HfZrGe$_2$O$_8$ [I$\bar{4}$, no. 82], +1% (100) biaxial strain | GGA-PBE (remark: doubtful) | hole mass (harmonic mean over directions): 1.419 m_e
Al$_2$PN [P$\bar{4}$m2, no. 115] | GGA-PBE (remark: without LO-TO splitting) | top optical phonon: 508 cm⁻¹
Li$_3$Co$_2$VO$_6$ [C2/m, no. 12] | GGA-PBEsol | shortest distance from V to its first shell of neighbours: 1.971 Å | longest distance from V to its first shell of neighbours: 1.979 Å
tetragonal LuYAl2O6 [P4/mmm] | GGA-PBEsol | energy of formation: -3.21 eV per atom
ZrWSi$_4$ [P2, no. 3] | r²SCAN | energy of formation: -0.36 eV per atom
Cu$_2$CdSnO$_4$ [P$\bar{3}$m1, no. 164], at p = 20 GPa | PBE+D3(BJ) | net moment: 0.07 μB per atom
hcp rhenium [P6$_3$/mmc, no. 194], +3% (11$\bar{2}$0) biaxial strain | GGA-PBE (remark: without LO-TO splitting) | top optical phonon: 108 cm⁻¹
NaLiAl$_2$Se$_4$ [C222$_1$, no. 20] | GGA-PBEsol | hole mass (harmonic mean over directions): 0.855 m_e | shear modulus (Hill average): 8.81 GPa | Young's modulus (Hill average): 23.84 GPa | Poisson's ratio (Hill average): 0.352 | longitudinal speed of sound in a polycrystal: 3.421 km/s
Ga2PAs [C2] | MS2 (remark: doubtful: it includes the strain energy of another functional's geometry) | energy of formation: -0.37 eV per atom
WMoS$_3$Se [P3m1, no. 156] | HSE06@PBE | computed band gap: 1.21 eV
CdNiCl$_4$ [C2/m, no. 12], under uniaxial strain of +2.4% in the [010] direction | rVV10 (remark: without LO-TO splitting) | top optical phonon: 240 cm⁻¹
t-tellurium, under uniaxial strain of +1.6% in the [1$\bar{1}$00] direction | GGA-PBEsol | lattice constant a: 4.361 Å | lattice constant c: 5.935 Å | density: 6.567 g/cm³ | mean distance to the nearest neighbour: 2.906 Å | shortest distance from Te to its first shell of neighbours: 2.904 Å | longest distance from Te to its first shell of neighbours: 2.910 Å [experiment: unstrained Te (hexagonal (A8), P3121): a = 4.457, c = 5.929 Å (293 K); unstrained Te (metallic, P3121): density 6.25 g/cm³ (293 K)]
scandium orthoaluminate (ScAlO$_3$) [Cm, no. 8], under uniaxial strain of -1.2% in the [001] direction | GGA-PBEsol | longest distance from O to its first shell of neighbours: 2.143 Å | mean transverse strain: 0.374 %
Rb2S3 [Cmc21] | GGA-PBE | mean electron mass: 0.66 electron masses
M-type yttrium orthotantalate | r²SCAN (remark: doubtful: it includes the strain energy of another functional's geometry) | energy relative to the C2/m structure: -93.81 meV/atom
CaSnHf$_2$O$_6$ [Amm2, no. 38] | mBJ | mean electron mass: 0.97 electron masses
manganese monoselenide (MnSe), isolated sheet, in the unit cell of FeSe | GGA-PBE | computed band gap: 0.00 eV
LuScAl2O6 [Fm-3m] | PW91 | hole mass (harmonic mean over directions): 0.682 m_e
GePb$_3$ [P2/m, no. 10] | LDA | density of states within about 0.2 eV of the Fermi level: 0.539 states/eV per atom
ilmenite-type magnesium metagermanate [R$\bar{3}$, no. 148] | GGA-PBE | computed band gap: 4.30 eV [experiment: MgGeO3 (Pbca): optical gap 5.68 eV (polycrystal, 295 K, diffuse reflectance)]
Ti$_6$VC$_2$N$_5$ [R3m, no. 160] | LAK | density of states within about 0.4 eV of the Fermi level: 0.391 states/eV per atom
lithium metatantalate (LiTaO$_3$) [R$\bar{3}$c, no. 167] | GGA-PBEsol | computed smallest direct gap: 3.394 eV [experiment: LiTaO3 (R3c): smallest direct gap 4.9 eV (298 K)]
Ta$_2$V$_3$Si [P6$_3$/mmc, no. 194], +4.5% (0001) biaxial strain | SevenNet-0 (machine-learned potential) | energy relative to the unstrained cell: 42.06 meV/atom | mean in-plane stress, positive in tension: 9.363 GPa
Ru$_6$Ge$_2$Si [P$\bar{6}$, no. 174] | PET-OMat-S (machine-learned potential) (remark: without LO-TO splitting) | top optical phonon: 402 cm⁻¹